Calculated properties

We ran DFT-HSE06 on rhombohedral NaAuF2 (space group #166) and found that its calculated energy band gap is 2.84 eV.

When orthorhombic BaGa2GeTe5 (space group #46) is calculated with DFT-r2SCAN, the calculated energy band gap is 0.83 eV.

When Cu3Sn2O5 (space group Cmc21) is calculated with HSE06+D3, the calculated energy band gap is 0.00 eV.

When cubic Ba2AlAtO6 (space group #225) is calculated with DFT-HSE06, the calculated energy band gap is 3.63 eV.

When rhombohedral CuSbTe2 (space group #166) is calculated with DFT-HSE06, the calculated energy band gap is 0.00 eV.

When hexagonal SrO2 (space group #194) is calculated with DFT-HSE06, the calculated energy band gap is 4.14 eV.

When orthorhombic Ba2Ag4O3 (space group #65) is calculated with DFT-r2SCAN, the calculated energy band gap is 0.00 eV.

When CuSbAs2 (space group I-42d) is calculated with r2SCAN+rVV10, the calculated energy band gap is 0.00 eV.

When hexagonal CaBe3O4 (space group #190) is calculated with DFT-HSE06, the calculated energy band gap is 5.47 eV.

We ran r2SCANh on orthorhombic ordered Mg0.5Zn0.5S (space group #26) and found that its calculated energy band gap is 3.94 eV.

When triclinic BiRuO5 (space group #2) is calculated with r2SCAN+rVV10, the calculated energy band gap is 0.69 eV.

When triclinic Rb4Ti2NH2OF15 (space group #1) (start: r²SCAN) is calculated with GW (G₀W₀@r2SCAN), the calculated energy band gap is 6.89 eV.

When triclinic ordered Ga1.5Al0.5O3 (space group #2) is calculated with DFT-HSE06, the calculated energy band gap is 4.63 eV. In the lab, Ga1.5Al0.5O3 (alloy, monoclinic beta, C2/m) shows a band gap of 5.15 eV (film, XPS energy loss onset).

We ran DFT-r2SCAN on ZrNbMoN5 (space group C2/m) and found that its calculated energy band gap is 0.77 eV.

When BaTh2O2N2 (space group R-3m) is calculated with DFT-HSE06, the calculated energy band gap is 2.04 eV.

When TiMnSi2 (space group Pbam) (no spin) is calculated with DFT-r2SCAN, the calculated energy band gap is 0.00 eV.

When BaMn2N2 (space group Pnma) is calculated with DFT-HSE06, the calculated energy band gap is 1.36 eV.

When orthorhombic Pt3AgO (space group #47) is calculated with DFT-r2SCAN, the calculated energy band gap is 0.00 eV.

When triclinic Y2BiO5 (space group #2) is calculated with r2SCAN+rVV10, the calculated energy band gap is 1.25 eV.

When monoclinic AlVSiBO6 (space group #14) is calculated with r2SCAN+U, the calculated energy band gap is 3.70 eV.

When cubic YZn11 (space group #221) is calculated with DFT-r2SCAN, the calculated energy band gap is 0.00 eV.

We ran DFT-r2SCAN on Au2TaF3 (space group C2/m) and found that its calculated energy band gap is 0.00 eV.

We ran r2SCAN+U on ZnVO3 (space group C2/c) and found that its calculated energy band gap is 0.42 eV.

We ran DFT-r2SCAN on tetragonal Mg2ZrCr (space group #129) (NM calculation) and found that its calculated energy band gap is 0.00 eV.